Simulation summary

[DFT (PBE)] Mn2PBr (space group Cm), -1% uniaxial strain along [100]: density of states within about 0.4 eV of the Fermi level = 0.405 states/eV per atom, largest spin moment on one atom = 3.635 μB, energy relative to the unstrained cell = 0.398 meV/atom, uniaxial stress, positive in tension = -0.538 GPa
[CHGNet 0.3.0 (machine-learned potential)] spinel cobalt(II,III) oxide, biaxially strained by +4.5% in the (001) plane, cell otherwise fixed: energy relative to the unstrained cell = 15.29 meV/atom, mean in-plane stress, positive in tension = 0.746 GPa
[DFT (PBEsol)] Ca2ZrTiO6 (space group P4/mmm) (remark: doubtful): mean electron mass = 0.65 electron masses
[DFT (PBEsol)] In4GaP2As3 (space group No. 44), under biaxial strain of +2% in the (100) plane: energy relative to the unstrained cell = 7.788 meV/atom, mean in-plane stress, positive in tension = 2.320 GPa
[PET-OMAD-S (machine-learned potential)] β-cesium chloride: volume = 40.9 Å³ per atom [measured: volume 43.24 Å³/atom (diffraction)]
[PET-OMat-S (machine-learned potential)] cobalt monosilicide (space group No. 62): volume = 11.7 Å³ per atom
[SevenNet-0 (machine-learned potential)] In2CS (space group R3m): shear modulus (Hill average) = 28.19 GPa, Young's modulus (Hill average) = 75.00 GPa, elastic constant C11 = 141.2 GPa, elastic constant C12 = 69.17 GPa, elastic constant C13 = 38.93 GPa, elastic constant C33 = 103.8 GPa
[PBE+U] potassium strontium iron oxide (KSrFeO3) (space group No. 64): volume = 16.9 Å³ per atom